Computed values

tetragonal Ir₂NiO₆ [P4₂/mnm]
functional: PET-OMat-S (machine-learned potential)
atomic volume: 11 Å^3/atom

tetragonal TaNb₆ [I4/mmm]
functional: SevenNet-0 (machine-learned potential)
atomic volume: 18 Å^3/atom

monoclinic Cu₂CoGeO₅ [C2/m]
functional: r2SCAN
atomic volume: 12 Å^3/atom

triclinic ordered Cu₂ZnSiTe₀.₅Se₃.₅ [P1]
functional: PET-OMAD-S (machine-learned potential)
atomic volume: 21 Å^3/atom

triclinic ordered BaSn₀.₂₅Si₀.₇₅Ge [P1]
functional: r2SCAN
atomic volume: 28 Å^3/atom

monoclinic Na₄MgGe₂Se₆ [C2]
functional: r2SCAN
atomic volume: 24 Å^3/atom

orthorhombic Mg₂AgGaSe₂S₂ [Fmm2]
functional: SevenNet-l3i5 (machine-learned potential)
atomic volume: 24 Å^3/atom

LiYS2 [R-3m]
functional: PET-OMat-S (machine-learned potential)
atomic volume: 20 Å^3/atom

tetragonal Fe₂B [I4/mcm]
functional: PBEsol
atomic volume: 9 Å^3/atom
measured: volume 9.24 Å³/atom (diffraction)

tetragonal Mg₂Sc₂Pd₅Pt₇ [I4̄2m]
functional: MACE-MPA-0 (machine-learned potential)
atomic volume: 16 Å^3/atom

orthorhombic Rb₂AgTaS₄ [Fddd]
functional: PET-OMAD-S (machine-learned potential)
atomic volume: 29 Å^3/atom
measured: volume 29.64 Å³/atom (diffraction)

tetragonal PdCu₈ [I4/mmm]
functional: r2SCAN
atomic volume: 12 Å^3/atom

trigonal Pt₂AuTe₃ [P3̄m1]
functional: PBEsol
atomic volume: 23 Å^3/atom

MnFe2Co3 [Cmmm]
functional: MEAM (force field)
atomic volume: 11 Å^3/atom

triclinic ordered MgPbTe₀.₇₅S₀.₂₅Se [P1]
functional: PBEsol
atomic volume: 26 Å^3/atom

monoclinic Sc₂InN₃ [C2/c]
functional: r2SCAN
atomic volume: 12 Å^3/atom

orthorhombic PbClBr [Pnma]
functional: r2SCAN+rVV10
atomic volume: 27 Å^3/atom

Lu2NbVO8 [I-4m2]
functional: WC
atomic volume: 13 Å^3/atom

rhombohedral Co₃GaIn₃ [R3̄m]
functional: PBEsol
atomic volume: 16 Å^3/atom

Co2PdNiGe8 [C2]
functional: r2SCAN
atomic volume: 15 Å^3/atom

monoclinic ordered Ag₂Si₀.₅Ge₀.₅S₃ [Cm]
functional: PET-OMAD-S (machine-learned potential)
atomic volume: 21 Å^3/atom

monoclinic LiFeSn₂O₆ [C2/c]
functional: rigid-ion Morse (force field)
remark: not the ground state
atomic volume: 12 Å^3/atom

monoclinic Y₂OIBr [C2/m]
functional: r2SCAN+D3(BJ)
atomic volume: 27 Å^3/atom

orthorhombic CdSn₇O₈ [Pmm2]
functional: rVV10
atomic volume: 18 Å^3/atom

rhombohedral MgPd₄Sn₂ [R3̄m]
functional: r2SCAN+SOC
atomic volume: 18 Å^3/atom

Mg2Cd4S4TeSe [Cm]
functional: PBEsol
atomic volume: 26 Å^3/atom

monoclinic CsAgBiCl₆ [C2]
functional: PBEsol
atomic volume: 35 Å^3/atom

triclinic ordered Mg₂In₂.₅Ga₀.₅ [P1̄]
functional: r2SCAN+D3(BJ)-ATM
atomic volume: 22 Å^3/atom

MoPd5CuAg [Fmm2]
functional: PBEsol
remark: doubtful: it relaxed to a cell whose proportions differ from the given one's by over 8%
atomic volume: 14 Å^3/atom

monoclinic RbAg₃Te₂ [C2/m]
functional: PBEsol
atomic volume: 34 Å^3/atom

monoclinic Sn₂PtS₆ [C2/m]
functional: HSE06+D3
atomic volume: 22 Å^3/atom

monoclinic CuMgP₂O₇ [C2/c]
functional: PBEsol
atomic volume: 11 Å^3/atom